DFT results

| Crystal | Symmetry | Case | Functional | Remark | Result | expt. |
|---|---|---|---|---|---|---|
| tetragonal AlPt$_2$Ti | P4/mmm, No. 123 | - | HISS | - | average DOS within approximately ±0.2 eV of the Fermi level 0.295 states/eV per atom; ⟨v$_F$⟩ 6.125 10⁵ m/s; G$_H$ 100.2 GPa; VRH-averaged elastic modulus E 260.9 GPa; C11 364.3 GPa; C12 120.5 GPa | - |
| rhombohedral Ga$_3$Sb$_2$ | R$\bar{3}$m, No. 166 | - | MACE-MPA-0 (machine-learned potential) | - | E$_{form}$ 0.03 eV atom⁻¹ | - |
| Ta4TiC5 | R-3m | - | PBEsol | - | calculated band gap 0.00 eV | - |
| orthorhombic C$_2$N$_3$Ta$_2$W$_3$ | Amm2, No. 38 | -3% isotropic strain within the (010) plane | r2SCAN | - | average DOS within approximately ±0.2 eV of the Fermi level 0.181 states/eV per atom; total energy per atom referenced to zero strain 57.06 meV/atom; mean in-plane stress σ$_∥$ (positive = tensile) -29.52 GPa | - |
| tetragonal Ga$_5$Pd | I4/mcm, No. 140 | under +6.75% shear between [110] and [001] | r2SCAN | - | calculated band gap 0.00 eV | unstrained Ga5Pd (I4/mcm): band gap = 0 eV (a metal, no gap) |
| hexagonal C$_3$In$_5$N | P6$_3$mc, No. 186 | -0.75% isotropic strain within the (10$\bar{1}$0) plane | PBEsol | - | total energy per atom referenced to zero strain 0.891 meV/atom; mean in-plane stress σ$_∥$ (positive = tensile) -1.228 GPa | - |
| rhombohedral CaO$_8$Pd$_4$ | R$\bar{3}$m, No. 166 | - | HISS+SOC | doubtful | calculated band gap 1.18 eV | - |
| rhombohedral Cu$_2$Rh$_7$Sr$_3$ | R$\bar{3}$m, No. 166 | 2.5 GPa | optB88-vdW | - | average DOS within approximately ±0.4 eV of the Fermi level 1.159 states/eV per atom | - |
| trigonal Ba$_2$PbTe$_3$ | P$\bar{3}$m1, No. 164 | - | PBEsol | - | harmonic mean of the directional hole effective masses 0.465 m0 | - |
| rhombohedral ordered In$_{0.2}$Al$_{0.8}$P$_{0.8}$Sb$_{0.2}$ | R3m, No. 160 | +2% isotropic strain within the (0001) plane | r²SCAN-L | - | atomic volume 23.7 Å^3/atom | - |
| orthorhombic VGe$_2$ (vanadium digermanide) | Fddd, No. 70 | - | AM05 | doubtful: it includes the strain energy of another functional's geometry | E$_{form}$ -0.23 eV atom⁻¹ | - |
| monoclinic Cl$_2$FeH$_4$O$_2$ | C2/m, No. 12 | - | r2SCAN | - | maximum local spin moment 3.630 μB | - |